{"formula": "NaCl-type BaO", "xc": "r2SCAN", "bulk modulus B_0 [GPa]": 76, "experiment": "bulk modulus 66.2 GPa (6-coordinated)"}
{"formula": "orthorhombic RuMnLaP₂", "sg": "F222", "xc": "SevenNet-l3i5 (machine-learned potential)", "bulk modulus B_0 [GPa]": 88}
{"formula": "rhombohedral Mg₅SSeTe₃", "sg": "R3m", "xc": "PET-MAD-S 1.6 (machine-learned potential)", "bulk modulus B_0 [GPa]": 41}
{"formula": "rhombohedral MoAl₃C₄", "sg": "R3̄m", "case": "using the Ti₃MoC₄ cell parameters", "xc": "PET-MAD-S 1.6 (machine-learned potential)", "bulk modulus B_0 [GPa]": 167}
{"formula": "trigonal GaNiKF₆", "sg": "P312", "xc": "PET-OMat-S (machine-learned potential)", "bulk modulus B_0 [GPa]": 38}
{"formula": "orthorhombic Pt₅PdB₂", "sg": "Immm", "xc": "r2SCAN", "bulk modulus B_0 [GPa]": 240}
{"formula": "tetragonal CuLi₈", "sg": "I4/mmm", "xc": "PET-OMat-S (machine-learned potential)", "bulk modulus B_0 [GPa]": 18}
{"formula": "Ba4Mg3Al", "sg": "P4/mmm", "xc": "HSE06", "bulk modulus B_0 [GPa]": 18}
{"formula": "hexagonal Al₃Pd₂Sc", "sg": "P6/mmm", "xc": "PET-OMat-S (machine-learned potential)", "bulk modulus B_0 [GPa]": 117}
{"formula": "cubic GaGe", "sg": "F4̄3m", "case": "using the SnGe cell parameters", "xc": "PBEsol", "bulk modulus B_0 [GPa]": 18}
{"formula": "orthorhombic Zr₃CdO", "sg": "Cmcm", "xc": "MACE-MPA-0 (machine-learned potential)", "bulk modulus B_0 [GPa]": 125}
{"formula": "monoclinic MnCdSe₂", "sg": "Cm", "xc": "MACE-MPA-0+D3(BJ) (machine-learned potential)", "bulk modulus B_0 [GPa]": 44}
{"formula": "orthorhombic Mo₃W₂Ta₃", "sg": "Pmmm", "xc": "EAM (force field)", "bulk modulus B_0 [GPa]": 245}
{"formula": "TaIr3", "sg": "I4/mmm", "xc": "r2SCAN", "bulk modulus B_0 [GPa]": 346}
{"formula": "orthorhombic CdHgSeTe", "sg": "Fmm2", "xc": "PET-OMat-S (machine-learned potential)", "bulk modulus B_0 [GPa]": 37}
{"formula": "cubic double perovskite NbAlSr₂O₆", "xc": "r2SCAN", "bulk modulus B_0 [GPa]": 186}
{"formula": "tetragonal Al₅N₂P₂Sb", "sg": "I4̄m2", "xc": "PET-OMat-S (machine-learned potential)", "bulk modulus B_0 [GPa]": 96}
{"formula": "ScMnPb", "sg": "P4/nmm", "xc": "r2SCAN", "remark": "doubtful", "bulk modulus B_0 [GPa]": 72}
{"formula": "rhombohedral FeAlO₃", "sg": "R3c", "xc": "CHGNet 0.3.0 (machine-learned potential)", "remark": "not the ground state", "bulk modulus B_0 [GPa]": 154}
{"formula": "trigonal Pt₅NiRh₄", "sg": "P3m1", "xc": "PET-OMat-S (machine-learned potential)", "bulk modulus B_0 [GPa]": 229}
{"formula": "tetragonal CuLa₃", "sg": "P4/mmm", "xc": "PET-OMat-S (machine-learned potential)", "bulk modulus B_0 [GPa]": 31}
{"formula": "cubic Al₂AgNi", "sg": "Fm3̄m", "xc": "HSE06", "bulk modulus B_0 [GPa]": 136}
{"formula": "tetragonal Pd₂UGe₂", "sg": "I4/mmm", "xc": "MACE-MPA-0 (machine-learned potential)", "bulk modulus B_0 [GPa]": 121}
{"formula": "rocksalt GaTe", "xc": "r2SCAN", "bulk modulus B_0 [GPa]": 54, "experiment": "GaTe (C2/m): bulk modulus 36.1 GPa (high-pressure diffraction)"}
{"formula": "cubic SnAg₄Mg", "sg": "F4̄3m", "xc": "PET-OMat-S (machine-learned potential)", "bulk modulus B_0 [GPa]": 70}
{"formula": "orthorhombic PbAg₆Mg₅", "sg": "Immm", "xc": "PET-MAD-S 1.6 (machine-learned potential)", "bulk modulus B_0 [GPa]": 66}
{"formula": "rhombohedral WMnAg₂O₆", "sg": "R3", "xc": "SevenNet-0+D3(BJ) (machine-learned potential)", "bulk modulus B_0 [GPa]": 95}
{"formula": "La2AsBi", "sg": "Fd-3m", "xc": "PET-OMAD-S (machine-learned potential)", "bulk modulus B_0 [GPa]": 50}
{"formula": "tetragonal Gd₃O₂F₄", "sg": "I4/mmm", "xc": "r2SCAN", "bulk modulus B_0 [GPa]": 137}
{"formula": "rhombohedral ZnSbP", "sg": "R3m", "xc": "PBEsol", "bulk modulus B_0 [GPa]": 74}
{"formula": "orthorhombic Zn₃Ni₆V₂Ta", "sg": "Cmmm", "xc": "PBEsol", "bulk modulus B_0 [GPa]": 196}
{"formula": "tetragonal Al₄CoCu₂", "sg": "P4/mmm", "xc": "MACE-MPA-0 (machine-learned potential)", "bulk modulus B_0 [GPa]": 131}